Compound & Symmetry & Case & Theory & Remark & Result & expt. \\
\hline
gallium aluminum sulfide (GaAlS$_3$) & P-3m1 & (0001) surface plane & band alignment in G0W0 (on r2SCAN's bands) & about 2.1 eV less on a face of like energy & E$_{vac}$ − E$_{VBM}$ at the G0W0 level 8.61 eV; E$_{vac}$ − E$_{CBM}$ (G0W0, most stable face) 5.28 eV & - \\
magnesium cadmium selenide (MgCdSe$_2$) & P-4m2 & - & HSE06 & - & theoretical direct band gap 2.50 eV & - \\
NaLi5Mo2Te3Se4 & P312 & - & r2SCAN+rVV10 & - & modulus of rigidity (G) 13 GPa; tensile modulus 34 GPa & - \\
SrHfO$_3$ (strontium hafnate) & Pnma & - & r2SCAN & - & ε(0) 29.5 & static permittivity = 26.2 (orthorhombic perovskite, 300 K, parallel-plate capacitance) \\
In$_{10}$MgS$_6$Se$_{10}$ & Cm & - & r2SCAN & - & formation energy -0.76 eV atom⁻¹ & - \\
titanium molybdenum nitride (Ti$_6$Mo$_2$N$_9$) & Imm2 & - & r2SCAN & the magnetic order is undecided & maximum local magnetic moment 0.18 μB; saturation magnetic polarisation J$_s$ 0.00 T; modulus of the electron spin polarization P(E$_F$) 0.00 %; lowest energy among non-FM spin configurations, referenced to FM -0.6 meV per magnetic atom & - \\
BaLa2Hf6N9 & C2/m & - & r2SCAN & - & surface energy γ of the lowest-energy face in its most stable termination 0.98 J m-2 & - \\
La-Ni-Bi compound La$_3$NiBi & Pnma & - & r2SCAN & the magnetic order is undecided & total magnetic moment per atom 0.19 μ_B/atom & - \\